La substituting for Pu in PuBr3 (space group Cmcm) (1 in 6) was studied in rVV10 (remark: doubtful), where its DOS within ~0.4 eV of EF equals 1.018 states/eV per atom and its spin polarisation near the Fermi level equals 100 %.
Neutral interstitial hydrogen in orthorhombic barium strontium aluminum oxide BaSrAl4O8 (space group Imm2, orthorhombic) (28-atom cell, from the pure elements) was studied in PBEsol+D3 (remark: doubtful: it includes the strain energy of another functional's geometry), where its energy of formation equals 2.42 eV.
Neutral silicon on the copper site in tetragonal HgCu2SiSe4 (space group I-42m, tetragonal) (32-atom cell, from the pure elements) was studied in r²SCAN (remark: doubtful), where its energy of formation equals 2.57 eV.
a trigonal indium manganese vanadium fluoride InMnVF6(11-20) slab (space group P312, trigonal) (5.5 Å film) was studied in PBEsol+U (remark: doubtful: it includes the strain energy of another functional's geometry), where its specific surface energy equals 0.27 J/m².
An isolated sheet of monoclinic TeSe2 (space group C2/m, monoclinic) (3 layers) was studied in HSE06+D3, where its energy of cleavage equals 0.24 J/m².
trigonal SnPb2S2Se (space group P-3m1, trigonal) was studied in HSE, where its calculated largest spacing between adjacent energy levels near the Fermi level equals 0.421 eV and its calculated energy gap between occupied and unoccupied states equals 0.421 eV.
Neutral sulfur on the manganese site (site 1 of 2) in graţianite (Bi2MnS4) (28-atom cell) was studied in r2SCAN50 (remark: not the ground state), where its calculated energy gap between occupied and unoccupied states equals 1.895 eV, its total spin magnetic moment of the cell equals 13 μ_B and its largest single-site spin moment (m_max) equals 4.632 μ_B.
Within HSE12, tetragonal lanthanum tin selenide LaSnSe (space group P4/nmm, tetragonal) is found to have a calculated VBM–CBM gap of 0.00 eV.
tetragonal ordered Sr0.5Ca0.5S (space group I4_1/amd, tetragonal) was studied in vdW-DF-C09, where its V/N equals 24.8 Å^3/atom.
Within SG4, tetragonal ordered ZnSe0.5Te0.5 (space group I-42d, tetragonal) is found to have a calculated largest spacing between adjacent energy levels near the Fermi level of 1.198 eV and a calculated energy gap between occupied and unoccupied states of 1.198 eV. In experiments on ZnSe0.5Te0.5 (alloy, F-43m), the band gap is 2.3 eV.
Substitutional rhodium in BC8 elemental silicon (1 in 64) was studied in GGA-PBEsol (remark: doubtful), where its substitutional energy equals -0.66 eV.
The (11-20) surface of GaAl3N3As (space group P3m1) (6.5 Å film) was studied in HSE, where its calculated VBM–CBM gap equals 1.58 eV.
Within r2SCANh, Al2InGa3PAs5 (space group R3) is found to have a strong-absorption onset (α = 10 μm⁻¹) of 2.888 eV, a R(589 nm) of 29.40 %, a n(589 nm) of 3.367, an imaginary refractive index (589 nm) of 0.086, a n(193 nm) of 1.880 and an imaginary refractive index (193 nm) of 3.001.
Within GGA-PBEsol, a tetragonal vanadium ruthenium silicide VRu3Si2(110) slab (space group P4/mmm, tetragonal) (6.2 Å film) is found to have a DOS within ~0.2 eV of EF of 0.582 states/eV per atom and a largest single-site spin moment (m_max) of 0.000 μ_B.
monoclinic intermetallic Zr2VCo2Cu (space group C2/m, monoclinic) was studied in r²SCAN, where its formation enthalpy equals -0.14 eV per atom.
Within MACE-MPA-0 (machine-learned potential), monoclinic Pb2TeO5 (space group C2/m, monoclinic) is found to have a V/N of 18.8 Å^3/atom. In the lab, Pb2TeO5 (Cc) shows a volume of 14.62 Å³/atom (diffraction).
Within r2SCAN-L, monoclinic GaAl4InSe5S (space group Cm, monoclinic) is found to have a direction-averaged hole mass mh (harmonic mean) of 0.484 mₑ.
Within MACE-MPA-0 (machine-learned potential), MgNi2Ga (space group P4/mmm) is found to have a bulk modulus of 109 GPa.
Within r²SCAN, a neutral selenium vacancy in tetragonal ThSiSe (space group I4/mmm, tetragonal) (30-atom cell) is found to have a DOS within ~0.4 eV of EF of 0.267 states/eV per atom.
Within r²SCAN, a neutral Se vacancy (site 3 of 3) in Cd5HgSSe5 (space group R3) (24-atom cell, from the pure elements) is found to have an energy of formation of 2.44 eV.
Within r2SCAN+D3(BJ)-ATM, neutral zirconium on the titanium site (site 1 of 2) in rhombohedral titanium zirconium carbide Ti4Zr2C5 (space group R-3m, rhombohedral) (33-atom cell, from the pure elements) is found to have an energy of formation of 0.47 eV.
Within mBEEF, a neutral Ti-on-Ga antisite (site 1 of 2) in Ti2Ga5 (space group P4/mbm) (42-atom cell) is found to have a DOS within ~0.4 eV of EF of 0.561 states/eV per atom.
K2PbSSe (space group P-1) was studied in AK13, where its calculated largest spacing between adjacent energy levels near the Fermi level equals 1.905 eV and its calculated energy gap between occupied and unoccupied states equals 1.905 eV.
Within HSE, W2OsTe4 (space group P-1) is found to have a formation enthalpy of -0.19 eV per atom.